Calculated properties

Q: What does r2SCAN give for orthorhombic ordered Mg0.5Zn0.5 in No. 65?
A: The interband imaginary permittivity ε″ at 0.5 eV is 67, the interband imaginary permittivity ε″ at 0.75 eV is 93, the interband imaginary permittivity ε″ at 1 eV is 73, the interband imaginary permittivity ε″ at 1.25 eV is 55, the interband imaginary permittivity ε″ at 1.5 eV is 33 and the interband imaginary permittivity ε″ at 2 eV is 17.

Task: estimate the r2SCAN+U+rVV10 result for Ag3MoI2Cl6 in C2/m.
Answer: formation energy -0.67 eV atom⁻¹

Q: What does r2SCAN+U+rVV10 give for monoclinic Br3CrIn in No. 14?
A: The EFG tensor eigenvalue V_zz for In is -3.13 ×10²¹ V/m², the electric field gradient asymmetry η at the indium nucleus is 0.35, the modulus of the indium nuclear quadrupole coupling e²Qq/h is 58.4 MHz, the highest pure quadrupole resonance frequency of indium is 9.64 MHz, the EFG tensor eigenvalue V_zz for Cr is -5.71 ×10²¹ V/m² and the electric field gradient asymmetry η at the chromium nucleus is 0.02.

Q: What does r2SCAN+rVV10 give for monoclinic CeCl8Na2Sr in No. 10?
A: The modulus of the strontium nuclear quadrupole coupling e²Qq/h is 71.7 MHz and the highest pure quadrupole resonance frequency of strontium is 11.7 MHz.

Q: What does r2SCAN give for Mg2ZnAl2 in P4/mbm?
A: The worst-axis ρ_0λ is 15.1 ×10⁻¹⁶ Ω m².

Task: estimate the r2SCAN+rVV10 result for AgGaTe2 in P21/c.
Answer: compression modulus 44 GPa
Experimentally, AgGaTe2 (I-42d) has a bulk modulus of 41.21 GPa (powder).

Q: What does r2SCAN+rVV10 give for monoclinic IrNb2Se6 in No. 12?
A: The density of states at the Fermi energy including spin-orbit interaction is 0.19 per eV per atom.

Q: What does r2SCAN+rVV10 shifted to the HSE06 gap give for TeO2 in Pmc21?
A: The photon energy at which the direct absorption coefficient reaches 1 μm⁻¹ is 4.34 eV, the calculated onset energy in excess of the band gap E_g is 0.03 eV, the photon energy at which the direct absorption coefficient reaches 10 μm⁻¹ is 4.79 eV, the direct optical absorption coefficient α at λ = 589 nm is 0.00 per μm and the maximum theoretical PV efficiency for a 0.5-micrometer-thick absorber (direct absorption only) is 0.0 %.

Task: estimate the r2SCAN+rVV10 result for LaAuSb in P63/mmc.
Answer: orbital-resolved DOS at E_F for La 5d (eV⁻¹ per La atom) 0.046, orbital-resolved DOS at E_F for La 4f (eV⁻¹ per La atom) 0.013, orbital-resolved DOS at E_F for Au 5d (eV⁻¹ per Au atom) 0.004, orbital-resolved DOS at E_F for Sb 5s (eV⁻¹ per Sb atom) 0.008 and orbital-resolved DOS at E_F for Sb 5p (eV⁻¹ per Sb atom) 0.015

Q: What does r2SCAN+rVV10 shifted to the HSE06 gap give for tetragonal K2RbSe4Ta in No. 121?
A: The photon energy at which the direct absorption coefficient reaches 1 μm⁻¹ is 2.84 eV, the calculated onset energy in excess of the band gap E_g is 0.04 eV, the photon energy at which the direct absorption coefficient reaches 10 μm⁻¹ is 3.20 eV, the direct optical absorption coefficient α at λ = 589 nm is 0.00 per μm and the maximum theoretical PV efficiency for a 0.5-micrometer-thick absorber (direct absorption only) is 6.5 %.

Q: What does r2SCAN give for tetragonal Al2CuFeRh2Ti2 in No. 115?
A: The Ti 3d electron count per atom (filled states) is 2.8, the E_F-referenced center of mass of the occupied Ti 3d partial DOS is -2.42 eV, the Fe 3d electron count per atom (filled states) is 6.9, the E_F-referenced center of mass of the occupied Fe 3d partial DOS is -1.84 eV, the Rh 4d electron count per atom (filled states) is 8.4 and the E_F-referenced center of mass of the occupied Rh 4d partial DOS is -3.35 eV.

Task: estimate the r2SCAN+rVV10 result for triclinic Na2SiO2(OH)2·4H2O in No. 2.
Answer: elastic tensor component C45 0.0 GPa, elastic tensor component C46 0.1 GPa and elastic tensor component C56 0.0 GPa